First-principles data

formula; space group; case; method; remark; result; measured
MgS; F-43m; +0.75% uniaxial strain along [111]; r²SCAN; without LO-TO splitting; maximum zone-center phonon frequency (no LO-TO splitting) 335 cm⁻¹; unstrained MgS (Fm-3m): highest zone-centre phonon 240 cm⁻¹ (infrared spectroscopy)
Sn2TiGeS4Se4; C2, #5; -; r²SCAN; -; effective mass of electrons 0.89 m₀; -
Ga2AlAs3; Imm2, #44; +3% [010] uniaxial strain; PET-OMAD-S (machine-learned potential); -; "strain-induced change in total energy 5.770 meV per atom; stress along the uniaxial loading direction (positive for tension) 2.682 GPa"; -
ZrTi3Si3Ge; Pm; -3% biaxial strain in the (001) plane; PET-OMat-S (machine-learned potential); -; "strain-induced change in total energy 22.99 meV per atom; mean in-plane stress σ_∥ (positive = tensile) -7.785 GPa"; -
CoPt2NiAl4; Amm2, #38; -; r²SCAN; -; mean atomic volume 13.1 Å³ per atom; -
SrHfNi4Si4; C2/m, #12; -; PBEsol; -; near-Fermi-level density of states (DOS, window half-width ≈ 0.2 eV) 0.632 states/eV per atom; -
ordered Cu3Sn0.5Si0.25Ge0.25; Fmm2, #42; biaxially strained by -2% in the (010) plane; MACE-MPA-0 (machine-learned potential); -; "strain-induced change in total energy 3.965 meV per atom; mean in-plane stress σ_∥ (positive = tensile) -2.210 GPa"; -
Fe2PtNi; Cmmm, #65; -; EAM (force field); -; bulk modulus K 172 GPa; -